compound & symmetry & case & method & remark & result & measured \\
\hline
intermetallic TaTiW$_2$ & P4/mmm & - & PBEsol & - & bulk modulus 233 GPa & - \\
Cr & Im$\bar{3}$m & - & PBE & - & volume 12 Å³/atom & volume = 11.99 Å³/atom (diffraction) \\
intermetallic Ta$_2$W$_3$ & R$\bar{3}$m & - & r²SCAN & - & volume 17 Å³/atom & - \\
Ba & Im-3m & -2.4% uniaxial strain along [111] & PBEsol & - & lattice constant a 4.847 Å; density 4.006 g/cm³; mean distance to the nearest neighbour 4.126 Å; shortest distance from Ba to its first shell of neighbours 4.126 Å; longest distance from Ba to its first shell of neighbours 4.221 Å; mean transverse strain 0.120 % & unstrained Ba (bcc, Im-3m): a = 5.01 Å (298 K), density = 3.6 g/cm³ \\
GeSiC$_2$ & P$\bar{4}$m2 & -1% uniaxial strain along [001] & vdW-DF-cx & - & volume 11 Å³/atom & - \\
zinc-blende SiGe & - & +0.5% biaxial strain in the (001) plane & PBEsol & - & Poisson's ratio (Hill average) 0.209; longitudinal speed of sound in a polycrystal 6.290 km/s; transverse speed of sound in a polycrystal 3.816 km/s; elastic Debye temperature 452.5 K & - \\
Ga & Cmce & - & r²SCAN & - & lowest optical phonon at the zone centre (negative if imaginary) 70.08 cm⁻¹; electron-phonon coupling constant λ 0.367; electrons' mean free path at 300 K 15.54 nm & electron–phonon coupling constant = 0.4 (by McMillan's formula, from Tc and Debye temperature, mu* = 0.1) \\
hexagonal ZnSe & - & - & CHGNet 0.3.0 (machine-learned potential) & - & volume 24 Å³/atom & volume = 22.39 Å³/atom (diffraction) \\
2H-ScCuO$_2$ & - & - & PET-OMat-S (machine-learned potential) & - & volume 13 Å³/atom & volume = 12.79 Å³/atom (250 K, diffraction) \\
CsCl-type ZnAu & - & at 5 GPa & r²SCAN & without LO-TO splitting & highest zone-center phonon 151 cm-1 & - \\
wurtzite ZnO & P63mc & at 2 GPa & PBE+D3(BJ) & - & electron effective mass 0.15 m_e & ZnO (P63mc) at ambient pressure: electron mass = 0.24 m_e (298 K) \\
scandium indium nitride ScInN$_2$ & P3m1 & - & PBEsol & - & lattice constant a 3.536 Å; lattice constant c 5.460 Å; density 5.274 g/cm³; mean distance to the nearest neighbour 2.111 Å & - \\